Calculated properties

formula, space group, case, theory, remark, theoretical smallest direct gap [eV], experiment
Zn3SSeTe, P3m1, -1.5% biaxial strain in the (0001) plane, GW (G0W0@PBE), -, 0.890, -
In2Al3P5, Imm2, +1% biaxial strain in the (100) plane, PBE, -, 1.252, -
hexagonal Ge2Sb2Te5, P-3m1, -1% uniaxial strain along [11-20], r2SCAN, -, 0.178, "unstrained Ge2Sb2Te5 (hexagonal, P-3m1): optical gap = 0.5 eV"
germanium(II) selenide, Pnma, at the lattice parameters of GeS, rSCAN, -, 0.470, "unstrained GeSe (Pnma): smallest direct gap = 1.15 eV (single crystal, room-temperature absorption)"
β-aluminum trifluoride, -, -, PBEsol, -, 7.429, AlF3 (R-3c): band gap = 11.0 eV (approximate value)
lead diiodide, -, 2D sheet, HSE06, -, 3.624, -
ZB gallium monoarsenide, -, "+2% equibiaxial strain in (110), other strain components zero", GLLB-SC, -, 0.502, "unstrained GaAs (cubic, F-43m): band gap = 1.4 eV (298 K)"
ordered Ga0.75Al0.25N, Pm, -, GLLB-SC, -, 3.920, "Ga0.75Al0.25N (alloy, P63mc): band gap = 3.95 eV (film, 106 nm, 300 K, spectroscopic ellipsometry)"
In2Ga2S3Te, -, sheet, HSE06, -, 1.951, -
2H-WSe2, P63/mmc, -3% uniaxial strain along [0001], GW (G0W0@PBE), -, 1.888, "unstrained WSe2 (2H, P63/mmc): smallest direct gap = 1.78 eV (single crystal, 117 K, A exciton series limit, n = 2 to 5, thickness above 200 nm, exciton absorption series)"
strontium hafnium oxide, Imma, -, HSE06, -, 5.683, "SrHfO3 (Pnma): band gap = 6.1 eV (film, spectroscopic ellipsometry)"
Ti2O3, R-3m, at 1.5 GPa, B3PW91, "doubtful: the step to a band edge, which was taken from another method's bands, may not hold here", 2.436, -
K2TaNbO6, R3m, -, PBE0@PBE, -, 4.761, -
ordered Sn0.75Si0.25O2, R-3, at the lattice parameters of Sn3GeO8, PBEsol, -, 0.613, -
Cs2AgSbCl6 double perovskite, Fm-3m, +1.5% biaxial strain in the (001) plane, PBE+D3(BJ), -, 2.319, -
SnGe3S2Se2, Pm, ε_biax = +2.4% in the (001) plane, WC, -, 1.015, -
CdZn5S5Se, P3m1, ε_biax = +1.6% in the (10-10) plane, PBE, -, 1.023, -
Sc2SeTe2, R3m, -, PBE+D3(BJ), -, 1.032, -
ordered In0.25Al0.75N, P3m1, at the lattice parameters of InGa3N4, HSE06, -, 2.371, -
BaPbLaPO6, F-43m, "+3% equibiaxial strain in (001), other strain components zero", HSE06@PBE, -, 4.239, -
ordered Ge2.5Sn0.5N4, Pm, ε_biax = -1% in the (100) plane, PBE, -, 1.364, -
Cu2GaAlO4, Pnnm, ε_biax = -1.5% in the (001) plane, HSEsol, -, 3.204, -
Zn2SSe, P-4m2, +1.5% biaxial strain in the (001) plane, rVV10, -, 1.144, -
cubic caesium silver indium chloride, -, -, PBE0, -, 3.011, -